First-principles data

Crystal  Symmetry  Case  Theory  Remark  Result  experiment
LaBiCu2O4  P-3m1  -  LDA  -  heat of formation -1.74 eV atom⁻¹  -
BeSe (beryllium selenide)  P-3m1  -  HSE06+D3  -  ρ 3.975 g/cm^3; mean NN distance 2.213 angstrom; lattice parameter a 3.618 angstrom; lattice parameter c 6.482 angstrom; average distance from the Se site to its 4 nearest neighbors 2.234 angstrom  BeSe (sphalerite, F-43m): density = 4.315 g/cm³
Mn7Ru  I4/mmm  lattice parameters set to V7Ru values  LDA (VWN)  -  magnetic moment per atom 1.26 μB per atom  -
Sc4RhCo2Mg  R-3m  on the lattice of Sc4RhCo2Zn  HSE06  -  electronic density of states near the Fermi level (within about 0.2 eV) 0.282 states/eV per atom  -
Ti2WAl2  C2/m  biaxial ε∥ = +1.2%, (001) plane  rMS-RPBEl  -  electronic density of states near the Fermi level (within about 0.2 eV) 0.730 states/eV per atom  -
MnCoGe  P63/mmc  -  HSE06  -  magnetic moment per atom 1.50 μB per atom  net moment = 0.927 μB/atom
PtS (platinum(II) sulfide)  P42/m  biaxial ε∥ = +1%, (100) plane  CAM-B3LYP  -  calculated lowest direct band-gap energy E_dir 4.149 eV  unstrained PtS (P42/mmc): optical gap = 0.8 eV (298 K)
CaZn7O12  Im-3  on the lattice of CaMn7O12  HLE17  -  electronic density of states near the Fermi level (within about 0.4 eV) 0.938 states/eV per atom  -
K2MoOCl5 (potassium oxopentachloromolybdate(V))  I4mm  uniaxial strain ε = -1% along [100]  r2SCAN  -  lattice parameter c 9.431 angstrom; ρ 2.656 g/cm^3; mean NN distance 2.477 angstrom; shortest Cl–neighbor distance in the first coordination shell 2.402 angstrom; maximum distance from Cl to its first-shell neighbors 2.522 angstrom; average strain perpendicular to the loading direction 0.292 %  -
C4H5N3O5  P-1  -  r2SCAN+D3(BJ)  -  heat of formation -0.52 eV atom⁻¹  -
CuInBr4  C2/m  -  HSE06  doubtful: the differences between the cells may be largely numerical noise or rounding  calculated lowest direct band-gap energy E_dir 1.081 eV  -
In3AlAs2Sb2  P-4m2  -  HSE06  -  calculated lowest direct band-gap energy E_dir 0.549 eV  -
LaNiRuAl2  P4/nmm  -  PBEsol  -  heat of formation -0.48 eV atom⁻¹  -
Fe2In3  P-3m1  biaxial ε∥ = +2%, (0001) plane  PBEsol  -  electronic density of states near the Fermi level (within about 0.2 eV) 0.479 states/eV per atom; spin polarization near EF -43.46 %; highest spin magnetic moment among all atomic sites 2.331 Bohr magnetons; elastic strain energy 8.776 meV/atom; average in-plane stress (σxx + σyy)/2 (tensile > 0) 4.007 GPa  -
Rh7Sn3  C2/m  at 3 GPa  PBEsol  -  electronic density of states near the Fermi level (within about 0.2 eV) 0.639 states/eV per atom  -
TiNb2AlC2  P63/mmc  [1-100], [0001] shear strain component = +2.25%  PET-OMAD-S (machine-learned potential)  -  elastic strain energy 2.794 meV/atom; σ_shear 3.066 GPa  -